Simulation summary

As measured, CuCl (F-43m) has a band gap of 3.4 eV.
Task: estimate the HSE06+D3(BJ) result for zinc-blende copper(I) chloride.
Answer: calculated min. direct gap 2.340 eV